Simulation summary

monoclinic SnGe$_{2}$Si$_{2}$C (Cm) was studied in HSE06 hybrid DFT, where its theoretical band-gap energy equals 0.0 eV.
tetragonal La$_{4}$Cu$_{2}$O(100) surface (I4/mmm) (12.3 Å thick film) was studied in HISS, where its theoretical band-gap energy equals 0.0 eV.
Within HSE06 hybrid DFT, monoclinic FeCr$_{2}$Se$_{4}$ (C2/m) is found to have a theoretical band-gap energy of 0.7 eV.
Within DFT (PBEsol), monoclinic BaSrCrO$_{4}$(100) surface (P2$_{1}$/m) (11.1 Å thick film) is found to have a theoretical band-gap energy of 0.3 eV.
Within HSE06 hybrid DFT, rhombohedral Mg$_{2}$LaZn$_{2}$Sn$_{2}$(11$\bar{2}$0) surface (R$\bar{3}$m) (9.4 Å thick film) is found to have a theoretical band-gap energy of 0.0 eV.
Within r2SCAN meta-GGA, rhombohedral NaBaSr$_{3}$Ta$_{3}$O$_{12}$ (R$\bar{3}$m) is found to have a theoretical band-gap energy of 3.5 eV.
Within HSE06 hybrid DFT, the (010) surface of Cs2PdS2 (Immm) (18.4 Å film) is found to have a theoretical band-gap energy of 1.7 eV.
Within r2SCAN meta-GGA, XA-type Fe$_{2}$CoSi(110) surface (3.9 Å thick film) is found to have a theoretical band-gap energy of 0.0 eV.
Within r2SCAN meta-GGA, tetragonal Ta$_{2}$WMo$_{3}$N$_{4}$(110) surface (P4mm) (8.5 Å thick film) is found to have a theoretical band-gap energy of 0.0 eV.
Within HSE06 hybrid DFT, trigonal Ti$_{2}$SnO$_{6}$(10$\bar{1}$1) surface (P$\bar{3}$1m) (12.4 Å thick film) is found to have a theoretical band-gap energy of 4.0 eV.
Within r2SCAN meta-GGA, RbNa5As2 (Immm) is found to have a theoretical band-gap energy of 0.2 eV.
The (110) surface of AuSn5P4 (I4/mmm) (11.1 Å film) was studied in HSE06 hybrid DFT, where its theoretical band-gap energy equals 0.0 eV.
Within DFT-LDA, monoclinic Ba$_{2}$SrCaTe$_{4}$ (P2/m) is found to have a theoretical band-gap energy of 1.5 eV.
cubic BaSrCrNbO$_{6}$ (F$\bar{4}$3m) was studied in PBEsol+SOC (remark: not the ground state), where its theoretical band-gap energy equals 0.6 eV.
A (0001) film of CoNi$_{3}$Cu$_{2}$ (~12 Å thick, outermost Ni replaced by Pd) was studied in r2SCAN meta-GGA, where its theoretical band-gap energy equals 0.0 eV.
tetragonal YTi$_{2}$Al$_{4}$(100) surface (I4/mmm) (6.8 Å thick film) was studied in HSE06 hybrid DFT, where its theoretical band-gap energy equals 0.0 eV.
monoclinic IrTe$_{5}$ (C2/m) was studied in HSE06 hybrid DFT, where its theoretical band-gap energy equals 0.0 eV.
The (110) surface plane of tetragonal ZnCN$_{2}$ (zinc cyanamide) (I$\bar{4}$2d) (12.4 Å thick film) was studied in HSE06 hybrid DFT, where its theoretical band-gap energy equals 4.5 eV. As measured, bulk ZnCN2 (I-42d) has a band gap of 4.32 eV (indirect gap).
tetragonal Ba$_{2}$Cu$_{3}$Se$_{2}$O$_{2}$(100) surface (I4/mmm) (4.0 Å thick film) was studied in DFT (PBEsol), where its theoretical band-gap energy equals 0.0 eV.
A (110) film of Ta$_{4}$WRu (~9 Å thick, outermost Ru replaced by Co) was studied in DFT (PBEsol), where its theoretical band-gap energy equals 0.0 eV.
Within HSE06 hybrid DFT, orthorhombic Sc$_{5}$HfZn$_{6}$ (Cmmm) is found to have a theoretical band-gap energy of 0.0 eV.
rhombohedral Mg$_{3}$Au$_{2}$Ag$_{2}$(0001) surface (R$\bar{3}$m) (20.1 Å thick film) was studied in HISS, where its theoretical band-gap energy equals 0.0 eV.
Within DFT (PBEsol), TiGeO4 (I41/a) is found to have a theoretical band-gap energy of 2.7 eV.
Within MS-PBEl, the (110) surface of NbFe2In (Fm-3m) (8.6 Å film) is found to have a theoretical band-gap energy of 0.0 eV.